Calculated properties

PET-OMat-S (machine-learned potential) gives Pt in Fm-3m (at 12 GPa) an average volume per atom of 15 Å^3/atom. When Pt (Fm-3m) at ambient pressure is measured, the volume is 15.09 Å³/atom (diffraction).

rev-vdW-DF2 predicts that hcp Pd in P63/mmc has an average volume per atom of 15 Å^3/atom. As measured, Pd (Fm-3m) has a volume of 14.75 Å³/atom (diffraction).

PBE+D3(BJ) gives monoclinic indium monoselenide (+2.4% biaxial strain in the (001) plane) an average volume per atom of 26 Å^3/atom.

DFT-PBE gives platinum silicide in P2_13 an average volume per atom of 15 Å^3/atom. In the lab, PtSi (Pnma) shows a volume of 14.79 Å³/atom (diffraction).

Stillinger-Weber (force field) gives CdZn4S4Se in R3m an average volume per atom of 21 Å^3/atom.

DFT-PBE predicts that Ba2CaTi3O9 in P4/mmm has an average volume per atom of 13 Å^3/atom.

PET-OMat-S (machine-learned potential) gives t-hafnium oxide (-0.5% uniaxial strain along [001]) an average volume per atom of 11 Å^3/atom. Measurements on unstrained HfO2 (P21/c) find a volume of 11.53 Å³/atom (diffraction).

AM05 predicts that Ga3AlSbAs3 in Cm has an average volume per atom of 25 Å^3/atom.

DFT-PBE gives TiRuIrAl in P4mm (+2.4% biaxial strain in the (110) plane) an average volume per atom of 15 Å^3/atom.

SevenNet-0 (machine-learned potential) gives BaSnO2F2 in R3m an average volume per atom of 15 Å^3/atom.

revPBE+D3(BJ) gives beta-Sn3N4 in P63/m (-1% biaxial strain in the (0001) plane) an average volume per atom of 17 Å^3/atom.

PET-MAD-S 1.6+D3(BJ) (machine-learned potential) predicts that epsilon-iron monosilicide has an average volume per atom of 11 Å^3/atom.